Computed values

According to r²SCAN+D3(BJ), Ag5Sn (#189) ((0001) in-plane biaxial strain of +2%) has a calculated VBM–CBM gap of 0.00 eV.
At the v2-sregTM level, Sn2Si3C3 (#6) ((100) in-plane biaxial strain of -0.5%) shows a calculated VBM–CBM gap of 0.00 eV.
According to DFT (r2SCAN), BaNiZnAl2 (#107) has a calculated VBM–CBM gap of 0.00 eV.
At the DFT (LDA) level, VMoGe4 (#65) shows a calculated VBM–CBM gap of 0.00 eV.
At the DFT (PBEsol) level, K3AgBr3I (#8) shows a Debye temperature (elastic) of 135.4 K.
At the hybrid DFT (HSE06) level, In4Ga2P3As3 (#156) (remark: doubtful: it includes the strain energy of another functional's geometry) shows a formation energy of -0.36 eV/atom.
According to PET-OMAD-S (machine-learned potential), TiW (Pmm2) has a volume of 15.9 Å³ per atom.
At the DFT (PBEsol) level, CsNa2RhCl6 (#148) (remark: doubtful) shows an electron band mass of 2.90 m_0.
At the DFT (LDA) level, La3NOSeS (#8) (remark: doubtful: it includes the strain energy of another functional's geometry) shows a ΔH_mix relative to La3NOS2 (C2/m) and La3NOSe2 (C2/m) of 5.001 meV atom⁻¹.
At the r²SCAN+D3(BJ)-ATM level, post-perovskite magnesium metagermanate (#63) (+2.25% strain applied along the [010] axis) shows a calculated VBM–CBM gap of 3.62 eV. Experimentally, unstrained MgGeO3 (Pbca) has an optical gap of 5.68 eV (polycrystal, 295 K, diffuse reflectance).
According to MACE-MPA-0 (machine-learned potential), CaGa3 (#221) has a lowest zone-centre optic mode frequency (negative when imaginary) of 45.73 cm^-1.
At the SevenNet-l3i5 (machine-learned potential) level, MoPt2Cu (#123) shows a VRH shear modulus G of 73.92 GPa, a Hill-averaged Young's modulus of 196.2 GPa, an elastic constant C11 of 369.2 GPa, an elastic constant C12 of 84.39 GPa, an elastic constant C13 of 132.6 GPa and an elastic constant C33 of 273.2 GPa.